Simulation summary

* tetragonal Cr2Sc2Ba3P2O5 [I4/mmm, #139]: r²SCAN formation energy per atom -2.53 eV atom⁻¹
* orthorhombic Ba2Fe3O8 [I222, #23]: HSE formation energy per atom -1.92 eV atom⁻¹
* CuFeO2 [Pnma]: HSE formation energy per atom -1.23 eV atom⁻¹ [experiment: CuFeO2 (R-3m): formation enthalpy = -512.9 kJ/mol, or -1.329 eV/atom (298 K, Kubaschewski's thermochemical tables)]
* monoclinic Ge2NbO6 [P21/c, #14]: r²SCAN formation energy per atom -2.13 eV atom⁻¹
* cubic Ni6PbO8 [Fm-3m, #225]: r2SCAN+U formation energy per atom -1.08 eV atom⁻¹
* orthorhombic TiAl2S4 [Pnma, #62]: r2SCAN+rVV10 formation energy per atom -1.30 eV atom⁻¹
* tetragonal CoHg2MgTe4 [I-42m, #121]: r²SCAN formation energy per atom -0.35 eV atom⁻¹
* tetragonal Bi3GaAg3Sc [P4mm, #99]: r2SCAN+rVV10 formation energy per atom -0.16 eV atom⁻¹
* monoclinic ScLa2N3 [Cm, #8]: r²SCAN formation energy per atom -1.68 eV atom⁻¹
* monoclinic MoZrO4 [P21/c, #14]: r²SCAN formation energy per atom -2.89 eV atom⁻¹
* cubic CrKSe2 [Fd-3m, #227]: r2SCAN+rVV10 formation energy per atom -1.05 eV atom⁻¹
* rhombohedral ScMnO3 [R3m, #160]: r²SCAN formation energy per atom -2.94 eV atom⁻¹